compound & space group & measured & functional & result \\
\hline
triclinic C₄H₁₂Cu₃Mo₂N₂O₁₀ & No. 2 & - & r²SCAN+U+rVV10 & maximum integrated spin magnetization within an atomic sphere 0.66 μB \\
orthorhombic LaFe₂Al₅ & No. 71 & - & r²SCAN & maximum integrated spin magnetization within an atomic sphere 2.12 μB \\
orthorhombic Y₂Co₂Sn & No. 65 & - & r²SCAN & maximum integrated spin magnetization within an atomic sphere 1.62 μB \\
double perovskite La₂CoTiO₆ & - & ordered moment 2.88 μB (for Co, 1.5 K, neutron powder diffraction) & r²SCAN+U & maximum integrated spin magnetization within an atomic sphere 2.61 μB; total energy of the lowest non-AM ordering minus that of the lowest AM ordering -4.3 meV per magnetic atom \\
FrCr3Se3 & P63/m & - & r²SCAN & maximum integrated spin magnetization within an atomic sphere 3.25 μB \\
cubic Sr₂CrTaO₆ & No. 225 & - & r²SCAN+U & maximum integrated spin magnetization within an atomic sphere 2.37 μB \\
antiperovskite Mn₃RhN & No. 221 & - & r²SCAN & maximum integrated spin magnetization within an atomic sphere 3.17 μB \\
rhombohedral CsCeTe₂ & No. 166 & - & r²SCAN+rVV10 & maximum integrated spin magnetization within an atomic sphere 1.05 μB \\
monoclinic Li₂FeCr(PO₄)₂ & No. 11 & - & r²SCAN+U & maximum integrated spin magnetization within an atomic sphere 3.46 μB \\
RbSr2Cr2F11 & I4/mmm & - & r²SCAN+U & maximum integrated spin magnetization within an atomic sphere 2.37 μB \\
monoclinic SrMnInCl₅ & No. 15 & - & r²SCAN+U+rVV10 & maximum integrated spin magnetization within an atomic sphere 4.35 μB \\
monoclinic Zr₆Fe₂N & No. 14 & - & r²SCAN & maximum integrated spin magnetization within an atomic sphere 1.51 μB; total energy of the lowest non-AM ordering minus that of the lowest AM ordering -38 meV per magnetic atom \\